formula  symmetry  case  theory  remark  result  lab value
Ta$_{7}$Pd  No. 200  -  M06-SX  -  density of states N(E) averaged over approximately E$_{F}$ ± 0.2 eV 0.646 states/eV per atom  -
RuPt$_{2}$Ni$_{2}$Ga$_{5}$  No. 99  -  DFT (r2SCAN)  -  density of states N(E) averaged over approximately E$_{F}$ ± 0.2 eV 0.376 states/eV per atom  -
HfPd$_{2}$In  No. 123  -  MS-B86bl  -  density of states N(E) averaged over approximately E$_{F}$ ± 0.2 eV 0.480 states/eV per atom; average band velocity magnitude at E$_{F}$ 4.329 10⁵ m/s  -
Co$_{2}$HfSi$_{2}$  No. 139  [110] axis strained by +3%, remaining dimensions unchanged  DFT (PBEsol)  -  density of states N(E) averaged over approximately E$_{F}$ ± 0.2 eV 0.587 states/eV per atom; elastic strain energy 12.56 meV per atom; axial stress under uniaxial loading (tensile positive) 9.625 GPa  -
Zr$_{2}$Te  No. 63  +3% biaxial strain parallel to (010)  rMS-RPBEl  -  density of states N(E) averaged over approximately E$_{F}$ ± 0.2 eV 0.737 states/eV per atom  -
D019 Fe$_{3}$Ga  -  -1.5% biaxial strain parallel to (0001)  PBEsol+SOC  -  density of states N(E) averaged over approximately E$_{F}$ ± 0.2 eV 0.815 states/eV per atom; highest spin moment of any atom 2.096 μ_B; maximum on-site orbital magnetic moment (absolute value) 0.049 μ_B  unstrained Fe3Ga (Fm-3m): ordered moment = 2.5 μB (for Fe)
MnPtCu$_{2}$  No. 123  at p = 5 GPa  hybrid DFT (HSE06)  -  density of states N(E) averaged over approximately E$_{F}$ ± 0.2 eV 0.156 states/eV per atom; spin polarization near the Fermi level -6.63 %; highest spin moment of any atom 4.313 μ_B  -
V4Mn  I4/m  -  HISS  -  density of states N(E) averaged over approximately E$_{F}$ ± 0.2 eV 0.678 states/eV per atom  -
Ru2MoNiAl4  P4mm  -  mTASK  -  density of states N(E) averaged over approximately E$_{F}$ ± 0.2 eV 0.506 states/eV per atom  -
Ge$_{3}$Si$_{4}$C$_{3}$  No. 8  -  DFT (r2SCAN)  -  density of states N(E) averaged over approximately E$_{F}$ ± 0.2 eV 0.084 states/eV per atom  -
Y$_{2}$Pt$_{3}$PdGa$_{2}$  No. 156  -  DFT (r2SCAN)  -  density of states N(E) averaged over approximately E$_{F}$ ± 0.2 eV 0.488 states/eV per atom; G$_{H}$ 45.13 GPa; E$_{VRH}$ 121.7 GPa; single-crystal elastic constant C11 203.7 GPa; single-crystal elastic constant C12 129.1 GPa; single-crystal elastic constant C13 91.22 GPa  -
MoZn4Cd2  I4/mmm  -  PBEsol+SOC  doubtful: the average over energy may be far from the value at the Fermi level itself, and can even change the other way  density of states N(E) averaged over approximately E$_{F}$ ± 0.2 eV 0.723 states/eV per atom  -
Ti$_{2}$NbGa$_{2}$  No. 127  -  HSEsol  -  density of states N(E) averaged over approximately E$_{F}$ ± 0.2 eV 0.692 states/eV per atom  -
Hf$_{2}$CSb  No. 194  -  vdW-DF-cx  -  density of states N(E) averaged over approximately E$_{F}$ ± 0.2 eV 0.456 states/eV per atom  -
PdCo$_{4}$  No. 87  -  DFT (r2SCAN)  -  density of states N(E) averaged over approximately E$_{F}$ ± 0.2 eV 0.886 states/eV per atom; spin polarization near the Fermi level -71.21 %; highest spin moment of any atom 1.919 μ_B  -
Zr$_{2}$Nb$_{2}$Si$_{3}$  No. 12  -  HISS  -  density of states N(E) averaged over approximately E$_{F}$ ± 0.2 eV 0.253 states/eV per atom  -
Hf$_{3}$MoC$_{3}$N  No. 38  -  hybrid DFT (HSE06)  -  density of states N(E) averaged over approximately E$_{F}$ ± 0.2 eV 0.249 states/eV per atom  -
L12 FePt$_{3}$  -  at p = 7.5 GPa  MVS  not the ground state  density of states N(E) averaged over approximately E$_{F}$ ± 0.2 eV 0.613 states/eV per atom; average band velocity magnitude at E$_{F}$ 4.469 10⁵ m/s; spin polarization near the Fermi level -55.38 %; highest spin moment of any atom 3.476 μ_B  FePt3 (Cu3Au type, Pm-3m) at ambient pressure: ordered moment = 3.3 μB (for Fe, atomically ordered, neutron diffraction)
BaBi$_{2}$  No. 63  -  BLYP  -  density of states N(E) averaged over approximately E$_{F}$ ± 0.2 eV 0.368 states/eV per atom; ΔE relative to P21/m 27.62 meV per atom  -
Ti$_{8}$Rh  No. 139  -  DFT (PBEsol)  -  density of states N(E) averaged over approximately E$_{F}$ ± 0.2 eV 1.706 states/eV per atom  -
LuCu$_{2}$Si  No. 63  ε$_{biax}$ = +2% in the (100) plane, all other strains zero  DFT (r2SCAN)  -  density of states N(E) averaged over approximately E$_{F}$ ± 0.2 eV 0.364 states/eV per atom; elastic strain energy 8.026 meV per atom; average in-plane stress (tensile positive) 4.644 GPa  -
Ni$_{2}$Cu$_{4}$Al  No. 160  -2.4% biaxial strain parallel to (0001)  DFT-LDA  -  density of states N(E) averaged over approximately E$_{F}$ ± 0.2 eV 0.605 states/eV per atom; highest spin moment of any atom 0.142 μ_B  -
HfZr$_{3}$NbN$_{5}$  No. 44  shear strain of +6.75% between the [001] and [010] directions  DFT (PBEsol)  -  density of states N(E) averaged over approximately E$_{F}$ ± 0.2 eV 0.357 states/eV per atom; elastic strain energy 19.72 meV per atom; tangential stress 7.995 GPa  -
MoP$_{2}$  No. 12  uniaxial strain ∥ [001]: +1.2%  OFR2  -  density of states N(E) averaged over approximately E$_{F}$ ± 0.2 eV 0.232 states/eV per atom  -
V$_{2}$GaC  No. 194  -2.4% biaxial strain parallel to (10$\bar{1}$0)  DFT (PBEsol)  -  density of states N(E) averaged over approximately E$_{F}$ ± 0.2 eV 0.549 states/eV per atom; elastic strain energy 18.12 meV per atom; average in-plane stress (tensile positive) -10.71 GPa  -
Co3CuAl3  R3m  +1.5% uniaxial strain along [0001]  DFT (PBEsol)  doubtful  density of states N(E) averaged over approximately E$_{F}$ ± 0.2 eV 0.712 states/eV per atom; spin polarization near the Fermi level -34.28 %; highest spin moment of any atom 1.710 μ_B; elastic strain energy 2.216 meV per atom; axial stress under uniaxial loading (tensile positive) 3.729 GPa  -
PtTiGeSi  No. 99  -  r²SCAN+rVV10  -  density of states N(E) averaged over approximately E$_{F}$ ± 0.2 eV 0.652 states/eV per atom; average band velocity magnitude at E$_{F}$ 4.398 10⁵ m/s  -
Sb$_{3}$Te$_{4}$  No. 166  -  HSE12  -  density of states N(E) averaged over approximately E$_{F}$ ± 0.2 eV 0.376 states/eV per atom  -
W$_{2}$Zr$_{3}$N$_{5}$  No. 187  -  WC  -  density of states N(E) averaged over approximately E$_{F}$ ± 0.2 eV 0.260 states/eV per atom  -
Y3Zn2Ga  P-3m1  +0.8% biaxial strain in the (0001) plane  rev-vdW-DF2  -  density of states N(E) averaged over approximately E$_{F}$ ± 0.2 eV 0.923 states/eV per atom  -
Hg2AlBi5  Cm, monoclinic  -  DFT (PBEsol)  -  density of states N(E) averaged over approximately E$_{F}$ ± 0.2 eV 0.425 states/eV per atom  -
HfTa$_{2}$S$_{2}$Se$_{4}$  No. 156  -  HSE06+D3(BJ)  -  density of states N(E) averaged over approximately E$_{F}$ ± 0.2 eV 0.385 states/eV per atom  -